Calculated properties

LuWO4 (P2/c), P = 15 GPa; PET-OMAD-S (machine-learned potential) (remark: without LO-TO splitting); highest-frequency Γ mode without LO–TO splitting 812 cm⁻¹
HgGe2Sn2Te5 (Imm2); PET-OMAD-S (machine-learned potential) (remark: without LO-TO splitting); highest-frequency Γ mode without LO–TO splitting 133 cm⁻¹
Ga4PSb3 (R3m); PBEsol (remark: without LO-TO splitting); highest-frequency Γ mode without LO–TO splitting 337 cm⁻¹
Ba4SSe3 (P4/mmm), on the lattice of Sr4SSe3; PET-OMat-S (machine-learned potential) (remark: without LO-TO splitting); highest-frequency Γ mode without LO–TO splitting 232 cm⁻¹
MgAg2SbS4 (I-42m); PBEsol (remark: without LO-TO splitting); highest-frequency Γ mode without LO–TO splitting 314 cm⁻¹
CaPtPb2O6 (Cmmm), P = 5 GPa; r2SCAN (remark: without LO-TO splitting); highest-frequency Γ mode without LO–TO splitting 647 cm⁻¹
Ca2ScTaO6 (P4/mmm); r2SCAN (remark: without LO-TO splitting); highest-frequency Γ mode without LO–TO splitting 895 cm⁻¹
B5PAsSb3 (R3m), -1.5% biaxial strain in the (10-10) plane; HSE06 (remark: without LO-TO splitting); highest-frequency Γ mode without LO–TO splitting 799 cm⁻¹
ScNb2B6 (P6/mmm); PBEsol (remark: without LO-TO splitting); highest-frequency Γ mode without LO–TO splitting 835 cm⁻¹
PbCd3Se3Te (Pmm2), (010) biaxial strain, ε = -1.5%; r2SCAN (remark: without LO-TO splitting); highest-frequency Γ mode without LO–TO splitting 182 cm⁻¹
Pb4CoCuAg2N2 (I4/mmm); SevenNet-l3i5 (machine-learned potential) (remark: without LO-TO splitting); highest-frequency Γ mode without LO–TO splitting 903 cm⁻¹
rutile GeO2 (P42/mnm), +1% uniaxial strain along [110]; r²SCAN+D3(BJ) (remark: without LO-TO splitting); highest-frequency Γ mode without LO–TO splitting 854 cm⁻¹; vs expt.: unstrained GeO2 (rutile-type, P42/mnm): highest zone-centre phonon 873 cm⁻¹ (300 K, micro-Raman spectroscopy)
Cd3HgTe4 (R3m); SG4 (remark: without LO-TO splitting); highest-frequency Γ mode without LO–TO splitting 156 cm⁻¹
WMo2Cr (F-43m); MACE-MPA-0 (machine-learned potential) (remark: without LO-TO splitting); highest-frequency Γ mode without LO–TO splitting 244 cm⁻¹
KCdP (P-6m2); PET-OMAD-S (machine-learned potential) (remark: without LO-TO splitting); highest-frequency Γ mode without LO–TO splitting 275 cm⁻¹
AgInTe2 (I-42d); PBEsol (remark: without LO-TO splitting); highest-frequency Γ mode without LO–TO splitting 165 cm⁻¹; vs expt.: highest zone-centre phonon 168 cm⁻¹ (far-infrared reflectivity)
K2GaH5 (P4/mmm); LDA (remark: without LO-TO splitting); highest-frequency Γ mode without LO–TO splitting 1483 cm⁻¹
CsH2I (Pmmn), +2.4% biaxial strain parallel to (001), zero out-of-plane strain; r2SCAN (remark: without LO-TO splitting); highest-frequency Γ mode without LO–TO splitting 4342 cm⁻¹
Sn3Ge5 (Pmm2); GFN1-xTB (tight binding) (remark: without LO-TO splitting); highest-frequency Γ mode without LO–TO splitting 237 cm⁻¹
TaIrTiAl (F-43m); HISS (remark: not the ground state; without LO-TO splitting); highest-frequency Γ mode without LO–TO splitting 331 cm⁻¹
L12 Pt3Ag (Pm-3m), +2.4% biaxial strain in the (001) plane, other dimensions held; LDA (remark: without LO-TO splitting); highest-frequency Γ mode without LO–TO splitting 194 cm⁻¹
Ru3IrNi2 (P3m1); r2SCAN (remark: without LO-TO splitting); highest-frequency Γ mode without LO–TO splitting 274 cm⁻¹
TiSn3S6Te2 (P3m1); HSE06+D3(BJ) (remark: without LO-TO splitting); highest-frequency Γ mode without LO–TO splitting 368 cm⁻¹
ZrAuZn (P63/mmc); PET-OMat-S (machine-learned potential) (remark: without LO-TO splitting); highest-frequency Γ mode without LO–TO splitting 238 cm⁻¹